First-principles data

When HfVSe4 [P-3m1] (+2% biaxial strain in the (0001) plane) is calculated with PBE+D3(BJ), the electronic DOS in a window of about ±0.4 eV centered on the Fermi energy is 0.478 states/eV per atom, the near-EF spin polarization is 68.11 %, the largest local spin magnetic moment μ_spin is 1.291 μB, the energy relative to the unstrained structure is 6.010 meV per atom and the average in-plane normal stress (+ tensile, − compressive) is 2.220 GPa.

When trigonal ordered TaS₀.₂₅Se₁.₇₅ [P3m1] is calculated with PBEsol (remark: doubtful), the electronic DOS in a window of about ±0.4 eV centered on the Fermi energy is 0.633 states/eV per atom.

When beta-Fe₂PO₅ is calculated with r2SCAN, the electronic DOS in a window of about ±0.4 eV centered on the Fermi energy is 0.141 states/eV per atom and the largest local spin magnetic moment μ_spin is 3.899 μB. In the lab, Fe2PO5 (Pnma) shows an ordered moment of 4.22 μB (for Fe, the larger of two iron sites, at 12.1 K).

We ran PBE on orthorhombic VHf₃O₈ [Cmmm] (remark: doubtful) and found that its electronic DOS in a window of about ±0.4 eV centered on the Fermi energy is 0.204 states/eV per atom and its near-EF spin polarization is 99.70 %.

We ran PBE on hexagonal ordered Ta₀.₅Nb₀.₅N [P6̄m2] (P-6m2 order with 25% unlike pairs) and found that its electronic DOS in a window of about ±0.4 eV centered on the Fermi energy is 0.092 states/eV per atom.

When orthorhombic ordered Ni₂Ge₀.₂₅Si₀.₇₅ [Imm2] (at 8 GPa) is calculated with rev-vdW-DF2, the electronic DOS in a window of about ±0.4 eV centered on the Fermi energy is 0.487 states/eV per atom.

When CaMg14Nb [P-6m2] is calculated with LDA, the electronic DOS in a window of about ±0.4 eV centered on the Fermi energy is 0.600 states/eV per atom.

We ran r2SCAN on trigonal ReMo₂WS₈ [P3m1] and found that its electronic DOS in a window of about ±0.4 eV centered on the Fermi energy is 0.191 states/eV per atom, its near-EF spin polarization is 56.19 % and its largest local spin magnetic moment μ_spin is 0.623 μB.

When trigonal Pb₆O [P3̄1c] (-3% biaxial strain in the (0001) plane, other dimensions held) is calculated with revPBE, the electronic DOS in a window of about ±0.4 eV centered on the Fermi energy is 0.431 states/eV per atom.

When monoclinic ordered TiSi₀.₆₂₅Ge₀.₃₇₅ [P2/m] (+3% uniaxial strain along [001], other dimensions held) is calculated with r2SCAN, the electronic DOS in a window of about ±0.4 eV centered on the Fermi energy is 0.519 states/eV per atom.

When spinel Ni₂CoS₄ (+2.4% biaxial strain in the (001) plane, other dimensions held) is calculated with r2SCAN, the electronic DOS in a window of about ±0.4 eV centered on the Fermi energy is 0.540 states/eV per atom, the energy relative to the unstrained structure is 15.34 meV per atom and the average in-plane normal stress (+ tensile, − compressive) is 6.608 GPa.

We ran PBEsol on hexagonal MoMnN₂ [P6̄m2] (+1% biaxial strain in the (11-20) plane) and found that its electronic DOS in a window of about ±0.4 eV centered on the Fermi energy is 0.466 states/eV per atom, its largest local spin magnetic moment μ_spin is 2.074 μB, its energy relative to the unstrained structure is 3.952 meV per atom and its average in-plane normal stress (+ tensile, − compressive) is 6.734 GPa.

When cubic ordered Zn₀.₂₅Cd₀.₇₅O [Pm3̄m] is calculated with revPBE, the electronic DOS in a window of about ±0.4 eV centered on the Fermi energy is 0.043 states/eV per atom.

When hexagonal Cu₅W [P6₃22] (+3.6% shear strain between [1-100] and [11-20]) is calculated with PBEsol, the electronic DOS in a window of about ±0.4 eV centered on the Fermi energy is 0.657 states/eV per atom, the energy relative to the unstrained structure is 2.980 meV per atom and the shear stress τ is 2.222 GPa.

We ran PBE on In8N7As [Cm] (+2% biaxial strain in the (100) plane, other dimensions held) and found that its electronic DOS in a window of about ±0.4 eV centered on the Fermi energy is 0.059 states/eV per atom, its energy relative to the unstrained structure is 9.714 meV per atom and its average in-plane normal stress (+ tensile, − compressive) is 4.406 GPa.

We ran PBEsol on orthorhombic SnMg₁₄Sb [Amm2] (+2.4% biaxial strain in the (001) plane) and found that its electronic DOS in a window of about ±0.4 eV centered on the Fermi energy is 0.406 states/eV per atom and its average in-plane normal stress (+ tensile, − compressive) is 1.535 GPa.

When monoclinic ordered W₀.₅Mo₀.₅GeSi [Cm] (+2% biaxial strain in the (001) plane) is calculated with AM05, the electronic DOS in a window of about ±0.4 eV centered on the Fermi energy is 0.204 states/eV per atom, the energy relative to the unstrained structure is 17.44 meV per atom and the average in-plane normal stress (+ tensile, − compressive) is 9.528 GPa.

We ran r2SCAN on monoclinic NiCoTi₂Si₂ [P2₁/m] (remark: doubtful: the average over energy may be far from the value at the Fermi level itself, and can even change the other way) and found that its electronic DOS in a window of about ±0.4 eV centered on the Fermi energy is 0.651 states/eV per atom.

When monoclinic C₉Si₇ [Pm] is calculated with WC, the electronic DOS in a window of about ±0.4 eV centered on the Fermi energy is 0.123 states/eV per atom.

We ran rSCAN on tetragonal V₄TiSi₃ [I4/mcm] (remark: doubtful: the average over energy may be far from the value at the Fermi level itself, and can even change the other way) and found that its electronic DOS in a window of about ±0.4 eV centered on the Fermi energy is 0.759 states/eV per atom.

We ran PBE+D3(BJ) on Mo3ReS7Se [P3m1] (-2% biaxial strain in the (0001) plane) and found that its electronic DOS in a window of about ±0.4 eV centered on the Fermi energy is 0.254 states/eV per atom, its largest local spin magnetic moment μ_spin is 0.000 μB, its energy relative to the unstrained structure is 9.197 meV per atom and its average in-plane normal stress (+ tensile, − compressive) is -4.198 GPa.

We ran r2SCAN on trigonal ordered Ta₀.₇₅Nb₀.₂₅S₁.₇₅Se₀.₂₅ [P3m1] (remark: doubtful) and found that its electronic DOS in a window of about ±0.4 eV centered on the Fermi energy is 0.628 states/eV per atom.

We ran LDA on cubic FeCu₆GeS₈ [F4̄3m] (at 5 GPa) and found that its electronic DOS in a window of about ±0.4 eV centered on the Fermi energy is 0.532 states/eV per atom and its near-EF spin polarization is 2.21 %.

When cubic Al₇Pt₃ [Im3̄m] (-2% biaxial strain in the (110) plane) is calculated with LDA, the electronic DOS in a window of about ±0.4 eV centered on the Fermi energy is 0.253 states/eV per atom and the average in-plane normal stress (+ tensile, − compressive) is -4.501 GPa.

We ran r2SCAN on monoclinic ordered ZrS₁.₂₅Se₀.₇₅ [Pm] (on the lattice of Pt4S5Se3) and found that its electronic DOS in a window of about ±0.4 eV centered on the Fermi energy is 0.216 states/eV per atom.

We ran PBEsol+SOC on orthorhombic Al₆Cu₆Y [Immm] and found that its electronic DOS in a window of about ±0.4 eV centered on the Fermi energy is 0.280 states/eV per atom.

When TaNbCo4 [P-3m1] (-2% biaxial strain in the (0001) plane) is calculated with PBE, the electronic DOS in a window of about ±0.4 eV centered on the Fermi energy is 1.489 states/eV per atom, the largest local spin magnetic moment μ_spin is 0.000 μB, the average in-plane normal stress (+ tensile, − compressive) is -8.508 GPa and the near-EF spin polarization is -0.48 %.

We ran r2SCAN on trigonal SnSi₅C₃Ge₃ [P3m1] and found that its electronic DOS in a window of about ±0.4 eV centered on the Fermi energy is 0.109 states/eV per atom.

When TaMo5N6 [P3m1] is calculated with PBEsol, the electronic DOS in a window of about ±0.4 eV centered on the Fermi energy is 0.716 states/eV per atom.

When Pb2Si6C7Ge [P3m1] (-1.2% biaxial strain in the (0001) plane) is calculated with GFN1-xTB (tight binding), the electronic DOS in a window of about ±0.4 eV centered on the Fermi energy is 0.234 states/eV per atom, the energy relative to the unstrained structure is 4.053 meV per atom and the average in-plane normal stress (+ tensile, − compressive) is -4.024 GPa.

When tetragonal Ni₇Co₂Fe₂Cu [P4̄m2] (+2.25% shear strain between [110] and [001]) is calculated with PBEsol, the electronic DOS in a window of about ±0.4 eV centered on the Fermi energy is 0.992 states/eV per atom, the near-EF spin polarization is -55.15 %, the largest local spin magnetic moment μ_spin is 2.632 μB, the energy relative to the unstrained structure is 2.559 meV per atom and the shear stress τ is 3.463 GPa.

When hexagonal VTaN₂ [P6̄] (at 1.5 GPa) is calculated with PBEsol, the electronic DOS in a window of about ±0.4 eV centered on the Fermi energy is 0.242 states/eV per atom.